Computed values

## tetragonal ordered Sn0.0625Ge0.0625Si0.875 in P-42m, tetragonal, (001)-plane biaxial strain: -0.8%
HSE06@PBE results
calculated electronic band gap: 0.82 eV

## rhombohedral ordered Ta0.5Nb0.5Co2 in R-3m, rhombohedral, (0001)-plane biaxial strain: +3%
AM05 results
calculated electronic band gap: 0.00 eV

## monoclinic HfO6Si2 in C2, monoclinic
HSE06@PBE results
calculated electronic band gap: 6.87 eV

## BiBr5ISb, isolated sheet
GLLB-SC results
calculated electronic band gap: 4.05 eV

## HfZr2TiN4 in P2/m
DFT (PBEsol) results
calculated electronic band gap: 0.00 eV

## rhombohedral Br2LaZr in R3m, rhombohedral, (0001)-plane biaxial strain: +1%
PBE+D3(BJ) results
calculated electronic band gap: 0.00 eV

## trigonal ordered ZnCl1.5Br0.5 in P3m1, trigonal
PBE0@PBE results
calculated electronic band gap: 5.24 eV

## In2SbAs in P-4m2
hybrid DFT (HSE06) results
calculated electronic band gap: 0.00 eV
experimental value: InAs0.50Sb0.50 (alloy, zinc blende, F-43m): band gap = 0.11 eV (film, 5 K, magneto-infrared transmission)

## Sr2BiTaO6 in Pmm2
r²SCANh results
calculated electronic band gap: 2.65 eV

## monoclinic ordered ZnSe0.5Te0.5 in Pm, monoclinic
DFT (PBEsol) results
calculated electronic band gap: 0.97 eV
experimental value: ZnSe0.5Te0.5 (alloy, F-43m): band gap = 2.12 eV

## hexagonal Mg2Ni, (10-10)-plane biaxial strain: +0.75%
SCAN results
calculated electronic band gap: 0.00 eV

## InSbSe3, isolated sheet
DFT (r2SCAN) results
calculated electronic band gap: 0.00 eV

## InSbSeTe2, sheet, -0.5% biaxial strain in its plane
HSEsol results
calculated electronic band gap: 1.07 eV

## orthorhombic HfO4Si in Cmmm, orthorhombic
hybrid DFT (HSE06) results
calculated electronic band gap: 3.49 eV
experimental value: HfO4Si (amorphous): band gap = 6.0 eV

## hexagonal ClNNaNb in P-6m2, hexagonal
DFT (PBEsol) results
calculated electronic band gap: 0.00 eV

## monoclinic ordered SrHf0.5Ti0.5N2 in C2/m, monoclinic
DFT (PBEsol) results
calculated electronic band gap: 0.00 eV